Simulation summary

Within GGA-PBEsol, GaScAlN3 in I4mm is found to have a computed direct gap Eg,dir of 0.775 eV. Within LDA, C1 Ge1 Si2 in P3m1 (at 8 GPa) (remark: doubtful) is found to have a cell length a of 3.238 angstrom, a lattice parameter c of 11.99 angstrom, a ρ of 4.294 g/cm³, a maximum first-shell C–neighbour separation r_max of 1.947 angstrom and a relative volume change of -8.354 %. Bi1 K2 Nb1 O6 in Fm3̄m was studied in MACE-MPA-0 (machine-learned potential), where its volume per atom equals 14.4 Å3/atom. Within GGA-PBEsol, cubic CsSnCl₃ is found to have a volume per atom of 33.2 Å3/atom. Experimentally, it has a volume of 33.35 Å³/atom (diffraction). VNbO4 in Cmmm was studied in r²SCAN, where its near-Fermi-level density of states (DOS, window half-width ≈ 0.2 eV) equals 0.405 states/eV per atom, its spin polarization near EF equals 82.58 % and its maximum local spin moment equals 1.631 Bohr magnetons. Within PBE+D3(BJ), nevskite (BiSe) in P3̄m1 is found to have a polycrystalline shear modulus in the Voigt-Reuss-Hill approximation of 22.09 GPa, an E_VRH of 56.38 GPa, a single-crystal elastic constant C11 of 81.23 GPa, a single-crystal elastic constant C12 of 29.48 GPa, a single-crystal elastic constant C13 of 29.70 GPa and a single-crystal elastic constant C33 of 48.89 GPa. Within optB88-vdW, Hf1 O6 Sr2 Zr1 in C2/m is found to have a computed Eg of 3.88 eV. Within r²SCAN, Li2PbIn in Fm-3m is found to have a near-Fermi-level density of states (DOS, window half-width ≈ 0.2 eV) of 0.293 states/eV per atom and an average electron speed at the Fermi level of 12.43 10⁵ m/s. Within PET-MAD-S 1.6 (machine-learned potential), CdZnSe2 in P3m1 (+1% biaxial strain in the (0001) plane) is found to have a min. optical phonon freq. at Γ (imag. as negative) of 45.19 cm-1. Li2 Nb1 O6 Ta1 in P4/m (at 1.5 GPa) was studied in HSE06@PBE, where its computed direct gap Eg,dir equals 4.211 eV. ceria (CeO2) in Fm-3m (-0.5% biaxial strain in the (001) plane) was studied in RPBE, where its computed direct gap Eg,dir equals 2.264 eV. In experiments on unstrained CeO2 (fluorite, Fm-3m), the smallest direct gap is 3.37 eV (powder, diffuse reflectance). Within GGA-PBEsol, Y3AlO6 in R3 is found to have a ρ of 5.188 g/cm³, an average nearest-neighbour interatomic distance of 2.032 angstrom, a cell length a of 5.521 angstrom and an average distance from the Y site to its 6 nearest neighbors of 2.276 angstrom.